Calculations on Mo2TiSi3 in Amm2 with DFT-HSE06 yield a density of states within about 0.2 eV of the Fermi energy of 0.082 states/eV per atom.

With DFT-r2SCAN, we obtain for Mg5ZnO6 in P-3m1 (+1.5% biaxial strain in the (0001) plane) an average lattice thermal conductivity at room temperature of 12.68 W m⁻¹ K⁻¹, a phonon thermal conductivity κph in the plane normal to c at room temperature of 15.06 W m⁻¹ K⁻¹, a lattice thermal conductivity κL along c at room temperature of 7.931 W m⁻¹ K⁻¹ and an isotopically pure lattice thermal conductivity κ_pure at room temperature, averaged over x, y and z of 13.25 W m⁻¹ K⁻¹.

With DFT-r2SCAN, we obtain for Ru4NiPdAl4 in Amm2 an average volume per atom of 13.3 Å^3/atom.

Calculations on Pb2Sn2ZnTe5 in P3m1, #156 with r2SCAN+SOC yield an enthalpy of formation of -0.36 eV/atom.

Calculations on B2 PdAl in Pm-3m (+1.12% shear strain between [110] and [001]) with HSEsol yield a density of states within about 0.2 eV of the Fermi energy of 0.255 states/eV per atom, a mean Fermi velocity ⟨vF⟩ of 12.77 10⁵ m/s, a strain energy per atom of 0.492 meV/atom and a shear stress component of 0.921 GPa.

With DFT-PBEsol, we obtain for CaMg5As4 in P-3m1, #164 ((10-10) plane strained biaxially by -3%) a strain energy per atom of 12.77 meV/atom and an average in-plane stress (σxx + σyy)/2 (tensile > 0) of -3.241 GPa.

Calculations on YCd2 in P6/mmm, #191 with DFT-PBEsol yield an enthalpy of formation of -0.38 eV/atom.

With MACE-MPA-0 (machine-learned potential), we obtain for ordered Ga0.5Al0.5N in P4/nmm, #129 an average volume per atom of 9.0 Å^3/atom.

Experiment gives unstrained NiMn (Pm-3m) a volume of 13.23 Å³/atom (diffraction). Calculations on B2 NiMn in Pm-3m (+1.6% uniaxial strain along [110]) with DFT-HSE06 yield an average volume per atom of 13.1 Å^3/atom.

As measured, ZnTe (F-43m) has a volume of 28.08 Å³/atom (diffraction). With Stillinger-Weber (force field), we obtain for ZnTe in R3m, #160 an average volume per atom of 28.4 Å^3/atom.

With N12, we obtain for ordered Ge0.4375Si0.5625 in P3m1, #156 an enthalpy of formation of 0.04 eV/atom.

Calculations on ordered InTe0.5S0.5 in Pmn2_1, #31 (+2% axial strain in the [001] direction) with DFT-HSE06 yield a computed band gap of 1.61 eV.